{"compound": "MgAuAl4", "space_group": "C2/m", "method": "GGA-PBEsol", "remark": "without LO-TO splitting", "highest Γ-point phonon frequency [cm-1]": 326}
{"compound": "trigonal TlCdInCl6", "space_group": "P312", "method": "HSE", "remark": "without LO-TO splitting", "highest Γ-point phonon frequency [cm-1]": 267}
{"compound": "tetragonal Hg2GeSnBi4", "space_group": "I-4", "method": "PET-OMAD-S (machine-learned potential)", "remark": "without LO-TO splitting", "highest Γ-point phonon frequency [cm-1]": 171}
{"compound": "trigonal Sn2GeSSe5", "space_group": "P3m1", "method": "r2SCAN+D3(BJ)", "remark": "without LO-TO splitting", "highest Γ-point phonon frequency [cm-1]": 327}
{"compound": "orthorhombic Pb2HgSSe2", "space_group": "Imm2", "method": "PET-MAD-S 1.6 (machine-learned potential)", "remark": "without LO-TO splitting", "highest Γ-point phonon frequency [cm-1]": 171}
{"compound": "orthorhombic ordered Sn1.5Si1.5Pb", "space_group": "Amm2", "system": "at 3 GPa", "method": "MACE-MPA-0 (machine-learned potential)", "remark": "without LO-TO splitting", "highest Γ-point phonon frequency [cm-1]": 373}
{"compound": "tetragonal W2MoPd", "space_group": "P4/mmm", "method": "PET-MAD-S 1.6 (machine-learned potential)", "remark": "without LO-TO splitting", "highest Γ-point phonon frequency [cm-1]": 237}
{"compound": "rhombohedral CdTl4Sb4Se", "space_group": "R3m", "method": "vdW-DF2", "remark": "without LO-TO splitting", "highest Γ-point phonon frequency [cm-1]": 131}
{"compound": "β-mercury sulfide", "space_group": "F-43m", "system": "+1% uniaxial strain along [001], other dimensions held", "method": "r²SCAN", "remark": "without LO-TO splitting", "highest Γ-point phonon frequency [cm-1]": 156, "experimental value": "HgS (F-43m): highest zone-centre phonon 177 cm⁻¹ (film, optical spectra)"}
{"compound": "tetragonal Zr2Si2TeSe", "space_group": "P4mm", "system": "+2% biaxial strain in the (110) plane", "method": "r²SCAN", "remark": "without LO-TO splitting", "highest Γ-point phonon frequency [cm-1]": 335}
{"compound": "trigonal HfTi4S3Se7", "space_group": "P3m1", "system": "on the lattice of HfSn4S3Se7", "method": "r2SCAN+D3(BJ)", "remark": "without LO-TO splitting", "highest Γ-point phonon frequency [cm-1]": 300}
{"compound": "orthorhombic HfNb5", "space_group": "Cmmm", "system": "at 7.5 GPa", "method": "GGA-PBEsol", "remark": "without LO-TO splitting", "highest Γ-point phonon frequency [cm-1]": 222}
{"compound": "monoclinic InGa3N3As", "space_group": "Cm", "system": "+1% biaxial strain in the (010) plane", "method": "GGA-PBEsol", "remark": "without LO-TO splitting", "highest Γ-point phonon frequency [cm-1]": 585}
{"compound": "orthorhombic ZrMoN2", "space_group": "Amm2", "method": "PET-OMat-S (machine-learned potential)", "remark": "without LO-TO splitting", "highest Γ-point phonon frequency [cm-1]": 609}
{"compound": "ScIn2YN4", "space_group": "C2/m", "method": "GGA-PBEsol", "remark": "without LO-TO splitting", "highest Γ-point phonon frequency [cm-1]": 578}
{"compound": "trigonal TiSi5C6", "space_group": "P3m1", "method": "r²SCAN", "remark": "without LO-TO splitting", "highest Γ-point phonon frequency [cm-1]": 921}
{"compound": "AgHg2GaTe4", "space_group": "I-42m", "method": "BEEF-vdW", "remark": "without LO-TO splitting", "highest Γ-point phonon frequency [cm-1]": 170}
{"compound": "CdSiS3", "space_group": "R-3", "method": "HSE06+D3", "remark": "without LO-TO splitting", "highest Γ-point phonon frequency [cm-1]": 472}
{"compound": "rhombohedral iron diboride", "space_group": "R-3m", "method": "MACE-MPA-0 (machine-learned potential)", "remark": "without LO-TO splitting", "highest Γ-point phonon frequency [cm-1]": 955}
{"compound": "tetragonal NiPdZn2As2", "space_group": "P-4m2", "system": "-0.75% uniaxial strain along [100]", "method": "GGA-PBEsol", "remark": "without LO-TO splitting", "highest Γ-point phonon frequency [cm-1]": 240}
{"compound": "cubic YRhPdIn", "space_group": "F-43m", "method": "PET-OMat-S (machine-learned potential)", "remark": "without LO-TO splitting", "highest Γ-point phonon frequency [cm-1]": 172}
{"compound": "tetragonal MgNb2Ni3", "space_group": "P4/mmm", "system": "+1.6% biaxial strain in the (001) plane", "method": "HSEsol", "remark": "without LO-TO splitting", "highest Γ-point phonon frequency [cm-1]": 288}
{"compound": "monoclinic Pb2Ge3C", "space_group": "Cm", "system": "on the lattice of Sn2Ge3C", "method": "GGA-PBEsol", "remark": "without LO-TO splitting", "highest Γ-point phonon frequency [cm-1]": 652}
{"compound": "tetragonal HfRu2B2", "space_group": "I4/mmm", "system": "at 4 GPa", "method": "r²SCAN", "remark": "without LO-TO splitting", "highest Γ-point phonon frequency [cm-1]": 543}
{"compound": "monoclinic Rb3Ag2AuCl6", "space_group": "C2/m", "system": "on the lattice of K3Ag2AuCl6", "method": "HSE", "remark": "without LO-TO splitting", "highest Γ-point phonon frequency [cm-1]": 353}
{"compound": "orthorhombic MgCdZn2O4", "space_group": "Cmmm", "method": "N12", "remark": "without LO-TO splitting", "highest Γ-point phonon frequency [cm-1]": 549}
{"compound": "CdSe", "space_group": "P3121", "method": "GGA-PBEsol", "remark": "without LO-TO splitting", "highest Γ-point phonon frequency [cm-1]": 204}
{"compound": "hexagonal titanium disulfide", "space_group": "P6_3mc", "system": "+1.6% biaxial strain in the (0001) plane", "method": "LDA", "remark": "without LO-TO splitting", "highest Γ-point phonon frequency [cm-1]": 390}
{"compound": "tetragonal SrCaHf2N4", "space_group": "P4mm", "system": "-0.8% biaxial strain in the (001) plane", "method": "GGA-PBEsol", "remark": "without LO-TO splitting", "highest Γ-point phonon frequency [cm-1]": 737}
{"compound": "trigonal CdSnSe", "space_group": "P3m1", "method": "GGA-PBEsol", "remark": "without LO-TO splitting", "highest Γ-point phonon frequency [cm-1]": 139}
{"compound": "Ti3Pd5", "space_group": "P4/mmm", "system": "-0.8% biaxial strain in the (110) plane", "method": "r²SCAN", "remark": "without LO-TO splitting", "highest Γ-point phonon frequency [cm-1]": 268}
{"compound": "rhombohedral BaAuZnIn", "space_group": "R3m", "method": "HSE12s", "remark": "without LO-TO splitting", "highest Γ-point phonon frequency [cm-1]": 156}